Computed values

formula; space group; system; lab value; functional; remark; result
monoclinic Sr2PdNiAs4; #6; Pt_{Pd}, 1/4 substitution; -; r2SCAN; -; "lattice parameter along the a axis 4.486 Å; lattice constant b 4.511 Å; cell length c 8.639 Å; avg. dopant–NN distance (5 neighbors) 2.515 Å; relative change in volume per atom 0.084 %"
orthorhombic BaNb2O6; #55; -; BaNb2O6 (orthorhombic): density = 5.44 g/cm³ (298 K); HSE06; -; "lattice parameter along the a axis 6.102 Å; lattice constant b 10.51 Å; cell length c 3.877 Å; density ρ 5.597 g/cc; mean NN distance 1.980 Å; smallest interatomic separation 1.861 Å"
orthorhombic La3NbO7; #63; Bi_{Nb}, 1/4 substitution; -; HSE06; -; "lattice parameter along the a axis 11.13 Å; lattice constant b 7.690 Å; cell length c 7.793 Å; avg. dopant–NN distance (6 neighbors) 2.082 Å; relative change in volume per atom 1.790 %"
tetragonal BeZnGe2As4; #121; Sn_{As}, 1/16 substitution; -; r2SCAN; -; "lattice parameter along the a axis 5.545 Å; cell length c 11.13 Å; avg. dopant–NN distance (4 neighbors) 2.555 Å; relative change in volume per atom 1.593 %"
tetragonal Ba4Sn3O10; #139; Ta_{Sn} (site 2 of 2), 1/6 substitution; -; r2SCAN; -; "lattice parameter along the a axis 4.162 Å; cell length c 30.10 Å; avg. dopant–NN distance (6 neighbors) 2.004 Å; relative change in volume per atom 1.857 %"
orthorhombic OsBr4; #65; -; -; r²SCAN+rVV10; -; "lattice parameter along the a axis 8.385 Å; lattice constant b 8.791 Å; cell length c 3.767 Å"
Ga4PAs2Sb; Pm; -; -; r2SCAN; -; "lattice parameter along the a axis 7.019 Å; lattice constant b 4.055 Å; cell length c 7.027 Å"
rhombohedral Zr2Ti2VC5; #166; Si_{C} (next to 3 Ti and 3 Zr), 1/20 substitution; -; r2SCAN; -; "lattice parameter along the a axis 3.184 Å; cell length c 38.71 Å; avg. dopant–NN distance (6 neighbors) 2.418 Å; relative change in volume per atom 2.584 %"
tetragonal Nb6WRh; #139; Ni_{Rh}, 1/4 substitution; -; r2SCAN; -; "lattice parameter along the a axis 4.580 Å; cell length c 13.05 Å; avg. dopant–NN distance (8 neighbors) 2.777 Å; relative change in volume per atom -0.352 %"
orthorhombic HfRhAs; #62; P_{As}, 1/8 substitution; -; r2SCAN; -; "lattice parameter along the a axis 6.563 Å; lattice constant b 3.883 Å; cell length c 7.547 Å; avg. dopant–NN distance (9 neighbors) 2.597 Å; relative change in volume per atom -0.903 %"
rhombohedral Co3Ag3Cu; #160; Au_{Ag} (site 2 of 3), 16.7% Au-doped; -; PBEsol; -; "lattice parameter along the a axis 2.681 Å; cell length c 45.47 Å; avg. dopant–NN distance (12 neighbors) 2.691 Å; relative change in volume per atom 0.590 %"
cubic Cu4InSb; #216; -; -; r2SCAN; -; lattice parameter along the a axis 7.155 Å
Zr4SiC2; Cmcm; -; -; r2SCAN; -; "lattice parameter along the a axis 3.444 Å; lattice constant b 11.24 Å; cell length c 11.71 Å"
In2Al2P3As; R3m; -; -; r2SCAN; -; "lattice parameter along the a axis 4.055 Å; cell length c 79.71 Å"
tetragonal ordered Ba0.5Sr0.25Ca0.25; #123; Y_{Sr}, 1/8 substitution; -; r2SCAN; -; "lattice parameter along the a axis 6.818 Å; cell length c 4.837 Å; avg. dopant–NN distance (8 neighbors) 4.006 Å; relative change in volume per atom -2.245 %"
trigonal Nb4Al2CN; #164; Bi_{Nb} (next to 3 C), 1/16 substitution; -; r2SCAN; -; "lattice parameter along the a axis 3.061 Å; cell length c 14.43 Å; avg. dopant–NN distance (3 neighbors) 2.721 Å; relative change in volume per atom 2.839 %"
hexagonal Ir3Co; #187; -; -; r2SCAN; -; "lattice parameter along the a axis 2.699 Å; cell length c 8.595 Å"
NbS3-I; -; Ag_{Nb} (site 2 of 2), 1/8 substitution; -; r²SCAN+rVV10; -; "lattice parameter along the a axis 5.013 Å; lattice constant b 6.898 Å; cell length c 9.226 Å; avg. dopant–NN distance (8 neighbors) 2.783 Å; relative change in volume per atom 2.914 %"
NbPdSi; Pnma; -; a = 6.43, b = 3.767, c = 7.444 Å (Guinier powder X-ray diffraction, on the paper's own axes); r2SCAN; -; "lattice parameter along the a axis 6.464 Å; lattice constant b 3.752 Å; cell length c 7.452 Å"
monoclinic ordered In0.6Ga0.4P; #5; -; -; r2SCAN; -; "lattice parameter along the a axis 12.74 Å; lattice constant b 5.728 Å; cell length c 9.019 Å"
trigonal Ti3Mn8Al; #156; Hf_{Ti} (next to 3 Al, 12 Mn and 1 Ti), 1/9 substitution; -; r2SCAN; -; "lattice parameter along the a axis 4.692 Å; cell length c 7.753 Å; avg. dopant–NN distance (16 neighbors) 2.821 Å; relative change in volume per atom 0.995 %"
monoclinic K2YBiS4; #10; Cd_{Bi}, 1/4 substitution; -; r2SCAN; -; "lattice parameter along the a axis 7.043 Å; lattice constant b 4.061 Å; cell length c 7.701 Å; avg. dopant–NN distance (6 neighbors) 2.792 Å; relative change in volume per atom -1.376 %"
orthorhombic Ge7C; #25; Mn_{Ge} (site 1 of 5), 1/56 substitution; -; r2SCAN; -; "lattice parameter along the a axis 3.787 Å; lattice constant b 7.720 Å; cell length c 5.394 Å; avg. dopant–NN distance (4 neighbors) 2.451 Å; relative change in volume per atom -0.184 %"
rhombohedral Zn3InFeO6; #160; -; -; PBEsol; not the ground state; "lattice parameter along the a axis 3.266 Å; cell length c 41.17 Å"
rhombohedral Pd3Bi3Sb; #148; -; -; PBEsol; -; "lattice parameter along the a axis 8.205 Å; cell length c 16.78 Å"
trirutile MgBi2O6; -; Na_{Bi}, 1/8 substitution; -; r2SCAN; -; "lattice parameter along the a axis 4.857 Å; cell length c 9.861 Å; avg. dopant–NN distance (6 neighbors) 2.264 Å; relative change in volume per atom 1.603 %"
Rb3AuBr2; I4/mmm; -; -; r2SCAN; -; "lattice parameter along the a axis 4.906 Å; cell length c 20.83 Å"
orthorhombic HfCoSi; #62; -; -; r2SCAN; -; "lattice parameter along the a axis 6.364 Å; lattice constant b 3.811 Å; cell length c 7.032 Å; density ρ 10.34 g/cc; mean NN distance 2.445 Å; smallest interatomic separation 2.314 Å"
La2Pt3Zn2; P21/m; Ga substituting for Zn, 1 in 8; -; r2SCAN; -; "lattice parameter along the a axis 4.124 Å; lattice constant b 7.498 Å; cell length c 9.745 Å; avg. dopant–NN distance (10 neighbors) 2.911 Å; relative change in volume per atom 0.177 %"
orthorhombic Sr5In3; #69; La_{Sr} (8-fold site), 1/20 substitution; -; r2SCAN; -; "lattice parameter along the a axis 12.40 Å; lattice constant b 12.41 Å; cell length c 16.39 Å; avg. dopant–NN distance (8 neighbors) 3.650 Å; relative change in volume per atom -0.801 %"
hexagonal Rb2NaAs; #194; -; -; r2SCAN; -; "lattice parameter along the a axis 5.426 Å; cell length c 11.27 Å"
Cr3Si-type V3Ge; -; Lu_{V}, 1/24 substitution; -; r2SCAN; -; "lattice parameter along the a axis 4.779 Å; avg. dopant–NN distance (14 neighbors) 2.877 Å; relative change in volume per atom 2.751 %"